Simulation summary

crystal; space group; method; volume [Å^3/atom]; expt.
V₄Mn₃Rh; P4/mmm, #123; r²SCAN; 13.6; -
NaCuF3; P21/c; r²SCAN; 11.6; -
Eu₃Mn₂AmO₈; Amm2, #38; r2SCAN+U; 13.0; -
VPd₃; P6₃/mmc, #194; r²SCAN; 14.5; VPd3 (I4/mmm): volume 14.34 Å³/atom (diffraction)
Ba4BiP; P4/mmm; r2SCAN+rVV10; 42.1; -
CuZnCl₃; C2/m, #12; r2SCAN+rVV10; 22.3; -
LiYAuAl; F-43m; r²SCAN; 18.5; -
Sr2NiPt3Sn4; P-4m2; r²SCAN; 22.7; -